Calculated properties

NaYF2I2 in R3m / PBE+rVV10L / theoretical energy band gap: 0.57 eV
Sb2OSeTe in R3m / PBE (remark: doubtful: the gap is so narrow that the bands may be crossed or inverted) / theoretical energy band gap: 0.10 eV
GeSi5N8 in Pm, -0.75% biaxial strain in the (001) plane / HSE06@PBE / theoretical energy band gap: 5.53 eV
monoclinic Ga₂AlN₃ in Cm, no. 8 / PBE / theoretical energy band gap: 2.38 eV [expt.: Ga2AlN3 (alloy, P63mc): band gap = 4.09 eV (film, photoluminescence peak)]
rhombohedral GdZnPO in R3̄m, no. 166, +0.5% uniaxial strain parallel to [11̄00] / PBEsol / theoretical energy band gap: 0.47 eV
trigonal InAl₅N₆ in P3m1, no. 156, at a pressure of 15 GPa / PBEsol+D3(BJ) / theoretical energy band gap: 1.73 eV
orthorhombic dinickel silicide (Ni₂Si) in Pnma, no. 62 / PBEsol / theoretical energy band gap: 0.00 eV [expt.: band gap = 0 eV (metallic, no gap)]
orthorhombic carborundum (SiC) in Pmm2, no. 25, +3% (100) biaxial strain / PBE / theoretical energy band gap: 0.00 eV [expt.: unstrained SiC (6H, P63mc): band gap = 2.9 eV (298 K)]
monoclinic ordered WS₁.₂₅Se₀.₇₅ in Pm, no. 6, +3% (001) biaxial strain, out-of-plane dimension fixed / HSE06@PBE / theoretical energy band gap: 0.97 eV
SiSSe in P3m1 / HSE06+D3(BJ) / theoretical energy band gap: 1.32 eV
InGa in I-4m2, on the lattice of PbGa / PBE / theoretical energy band gap: 0.00 eV
monoclinic GePb₃C₃Sn in Pm, no. 6, -2% (100) biaxial strain / LAK / theoretical energy band gap: 0.00 eV